r2SCAN+D3(BJ) gives CH7N7O4 (Pc, monoclinic) (-0.75% (001) biaxial strain) a mean atomic volume of 8.9 Å3/atom. When unstrained CH7N7O4 (Pc) is measured, the volume is 9.59 Å³/atom (293 K, diffraction).
HSE predicts that strontium zinc cadmium oxide (Sr4ZnCdO6) (C2/m, monoclinic) (external pressure of 4 GPa) has a mean atomic volume of 15.1 Å3/atom.